rhombohedral AlCsS2 (space group R-3m, no. 166) / WC (remark: doubtful: it includes the strain energy of another functional's geometry) / ΔEf -1.30 eV per atom
trigonal Ba2CaTe3 (space group P-3m1, no. 164) / r²SCAN / directionally averaged hole effective mass (harmonic mean) 0.433 m_e / Hill-averaged shear modulus GH 19.61 GPa / E_VRH 49.21 GPa / elastic constant C11 56.82 GPa / elastic constant C12 18.45 GPa
rhombohedral InMgO6ScSi (space group R3, no. 146) / vdW-DF-cx (remark: doubtful) / directionally averaged hole effective mass (harmonic mean) 2.901 m_e
monoclinic SeSn2TaTe7V (space group Pm, no. 6), pressurized to 8 GPa / rev-vdW-DF2 / average volume per atom 24.7 Å³ per atom
trigonal SSe3SnTa (space group P3m1, no. 156) / optB88-vdW / D(E) averaged from about 0.2 eV below to about 0.2 eV above EF 0.393 states/eV per atom
Zr2Ir2Cu (space group C2/c) / HSE06 (remark: doubtful: it relaxed to a cell whose proportions differ from the given one's by over 8%) / D(E) averaged from about 0.2 eV below to about 0.2 eV above EF 0.612 states/eV per atom
tetragonal O4WY (space group I4_1/a, no. 88) / PET-MAD-S 1.6 (machine-learned potential) / bulk modulus B0 152 GPa
CrV3C2N2 (space group P-6m2) / rMGGAC (remark: doubtful: the run may have ended in a false, metastable or unconverged electronic or spin state) / total magnetic moment per atom 0.12 Bohr magnetons per atom
tetragonal O6RuSr2Zr (space group I4/m, no. 87) / TM (remark: doubtful: it includes the strain energy of another functional's geometry) / ΔEf -2.67 eV per atom
C7H6N2 (space group P21), at 2 GPa / HSE06+D3 / average volume per atom 8.5 Å³ per atom; vs lab value: C7H6N2 (P21) at ambient pressure: volume = 9.55 Å³/atom (110 K, diffraction)
triclinic Li4MnO12P3V (space group P1, no. 1) / PBEsol / average volume per atom 11.1 Å³ per atom
rhombohedral Al5Bi7Ga2 (space group R3m, no. 160), with the lattice vectors of Ga2Al5Sb7 / mBEEF / theoretical bandgap 0.00 eV
monoclinic MoO4Pt (space group P2/c, no. 13) / PET-OMat-S (machine-learned potential) / Hill-averaged shear modulus GH 82.95 GPa / E_VRH 218.7 GPa / polycrystalline Poisson's ratio ν (Hill average) 0.318 / longitudinal sound speed in the polycrystalline material 6.014 km/s / transverse elastic wave velocity in the polycrystal 3.107 km/s / Debye temperature from elastic constants 459.7 K
tetragonal Ba6LiMg (space group I4/mmm, no. 139) / r2SCAN+SOC / average volume per atom 54.9 Å³ per atom
orthorhombic Ag2Ga2SSe3 (space group Fmm2, no. 42) / PET-MAD-S 1.6 (machine-learned potential) / average volume per atom 21.2 Å³ per atom
rhombohedral Pt2S6V (space group R-3, no. 148), magnetic moments reversed on every other (10-10) plane / rVV10 (remark: doubtful: the cells may differ in a second way, such as a distortion that only some of them made, so their differences needn't come from the stated change) / energy relative to the solution obtained from ferromagnetic initial spins 16.89 meV per V atom
tetragonal Hf2Ir3MoTi2 (space group I-4m2, no. 119), biaxially strained by +0.5% in the (001) plane / r²SCAN (remark: doubtful: the average over energy may be far from the value at the Fermi level itself, and can even change the other way) / D(E) averaged from about 0.2 eV below to about 0.2 eV above EF 0.434 states/eV per atom
tetragonal Ag2CoS4Sn (space group I-4, no. 82), biaxially strained by +0.5% in the (001) plane / r2SCAN+rVV10 / total magnetic moment per atom 0.00 Bohr magnetons per atom
tetragonal O6ScTaZr (space group P4_2nm, no. 102), strained +2.25% in shear between [001] and [110] / SCAN / theoretical bandgap 3.75 eV
Rb2K2AuBr2Cl (space group P2/m), +3.6% biaxial strain in the (001) plane / LDA / theoretical smallest direct gap 3.182 eV
MnFe6Ge (space group P-6m2) / r²SCAN / total magnetic moment per atom 2.51 Bohr magnetons per atom
cubic GaIr2Ti (space group Fm-3m, no. 225) / PBEsol / D(E) averaged from about 0.2 eV below to about 0.2 eV above EF 1.307 states/eV per atom / Fermi-surface average of vF 1.848 10⁵ m/s
TaNbCo2 (space group P21/m) / SCAN+rVV10 (remark: doubtful: it includes the strain energy of another functional's geometry) / ΔEf -0.16 eV per atom
AlN3Ti4 MAX phase / optPBE-vdW / average volume per atom 11.5 Å³ per atom; vs lab value: volume = 11.33 Å³/atom (diffraction)